{"compound": "Pt2Ni2GeSi3", "space_group": "Pm", "method": "GGA-PBE", "distance from nickel to the closest atom in its first coordination shell [Å]": 2.323, "longest Ni–X distance (X = first-shell neighbor) [Å]": 2.920}
{"compound": "Sn2Ge2S3Te", "system": "sheet", "method": "PET-MAD-S 1.6 (machine-learned potential)", "remark": "doubtful: it includes the strain energy of another functional's geometry", "ΔHf [eV atom⁻¹]": -0.24}
{"compound": "In2GaAlO6", "space_group": "P-6m2, No. 187", "system": "+2.4% uniaxial strain along [0001], other dimensions held", "method": "GGA-PBEsol", "calculated energy gap [eV]": 1.61}
{"compound": "BaNCTeCl", "space_group": "P2_1/m, No. 11", "system": "-1.2% biaxial strain in the (100) plane", "method": "PET-OMat-S (machine-learned potential)", "volume per atom [A^3/atom]": 27.9}
{"compound": "NaLaBiI", "space_group": "P4/mmm, No. 123", "method": "r2SCANh", "calculated smallest direct gap [eV]": 0.493}
{"compound": "3C-SiC", "space_group": "F-43m", "system": "+2.4% uniaxial strain along [001]", "method": "MACE-MPA-0 (machine-learned potential)", "remark": "without LO-TO splitting", "maximum zone-center phonon frequency (no LO-TO splitting) [1/cm]": 736, "lab value": "unstrained SiC (3C (zinc blende), F-43m): highest zone-centre phonon = 797.5 cm⁻¹ (292 K, FTIR reflectance)"}
{"compound": "CoAg2Al3", "space_group": "P3m1, No. 156", "system": "no spin", "method": "BLYP", "remark": "doubtful: it includes the strain energy of another functional's geometry", "ΔE vs. the FM-initialized calculation [meV per Co atom]": 64.49}
{"compound": "AuAg2PdIn", "space_group": "R3m, No. 160", "method": "r²SCAN", "lattice constant a [Å]": 3.028, "unit-cell parameter c [Å]": 33.86, "ρ [g/cc]": 11.75, "⟨dNN⟩ [Å]": 2.815, "distance from gold to the closest atom in its first coordination shell [Å]": 2.890, "longest Au–X distance (X = first-shell neighbor) [Å]": 3.028}
{"compound": "TaRe2S5Se", "system": "sheet", "method": "vdW-DF-cx", "remark": "doubtful", "vacuum work function [eV]": 4.71}
{"compound": "CoNiO4", "system": "2D sheet", "method": "r²SCAN", "E_vac − E_CBM [eV]": 7.91}
{"compound": "Sc2InN3", "space_group": "P-3m1, No. 164", "method": "MACE-MPA-0 (machine-learned potential)", "volume per atom [A^3/atom]": 12.0}
{"compound": "LiI", "space_group": "P6_3/mmc, No. 194", "method": "RPBE+D3", "lowest optical-branch frequency at the BZ center (negative for an imaginary mode) [1/cm]": 53.59, "mean electronic dielectric constant ε∞": 4.081, "polarization-averaged long-wavelength refractive index": 2.020, "ne − no": -0.005, "lab value": "LiI (Fm-3m): refractive index = 1.96 (at 470 nm, Eu-activated); LiI (phase not stated): electronic permittivity = 3.8 (from n squared)"}
{"compound": "MgVAsO6", "space_group": "Cm, No. 8", "system": "at 1.5 GPa", "method": "r²SCAN", "longest As–X distance (X = first-shell neighbor) [Å]": 1.899, "dilatation ΔV/V [%]": -11.02}
{"compound": "Sb2S3", "system": "2D sheet", "method": "PW91", "E_vac − E_CBM [eV]": 5.26}
{"compound": "trigonal Te", "system": "+3% biaxial strain in the (0001) plane", "method": "LDA", "lowest optical-branch frequency at the BZ center (negative for an imaginary mode) [1/cm]": 82.21}
{"compound": "1T-WS2", "system": "at 1 GPa", "method": "rev-vdW-DF2", "volume per atom [A^3/atom]": 17.5, "lab value": "WS2 (R3m) at ambient pressure: volume = 17.74 Å³/atom (diffraction)"}